Computed values

crystal; symmetry; theory; remark; mean atomic volume [Å³ per atom]; measured
double perovskite strontium magnesium tungstate; I4/m, tetragonal; SevenNet-0 (machine-learned potential); -; 12.9; -
rock-salt scandium mononitride; Fm-3m, cubic; r2SCAN+D3(BJ); -; 11.2; volume 11.39 Å³/atom (diffraction)
HfZrS4; Pc; r²SCAN; -; 20.0; -
face-centered cubic metallic lithium; -; GGA-PBEsol; -; 20.4; volume 21.35 Å³/atom (diffraction)
RbLiS; P4/nmm, tetragonal; PET-MAD-S 1.6 (machine-learned potential); -; 23.5; volume 23.67 Å³/atom (diffraction)
GaS (gallium monosulfide); R-3m, rhombohedral; PBE+D3(BJ); -; 21.5; GaS (P63/mmc): volume 21.57 Å³/atom (diffraction)
NbWMo2; Cmmm, orthorhombic; PET-OMat-S (machine-learned potential); -; 16.4; -
SnPbSeTe; P4/nmm, tetragonal; MACE-MPA-0 (machine-learned potential); -; 31.4; -
SrCu2B2O6; I4/mcm, tetragonal; GGA-PBE; not the ground state; 13.0; volume 12.25 Å³/atom (diffraction)
In3Ga2Al3N8; Cm; GGA-PBEsol; -; 12.5; -
ordered InP0.5Sb0.5; R3m, rhombohedral; PW91; -; 31.7; -
cubic caesium cadmium chloride; Pm-3m, cubic; LDA; -; 26.6; volume 28.12 Å³/atom (diffraction)
ordered In0.75Ga0.25Se; P2_1/m, monoclinic; PBE+D3(BJ); -; 28.2; -
antifluorite dilithium selenide; -; PBE+D3; -; 17.0; volume 18.05 Å³/atom (diffraction)
Nd3InN; Pm-3m, cubic; MACE-MPA-0 (machine-learned potential); -; 25.1; volume 24.70 Å³/atom (diffraction)
Ba2ZrTiO6; P4/mmm, tetragonal; SevenNet-0 (machine-learned potential); -; 14.3; -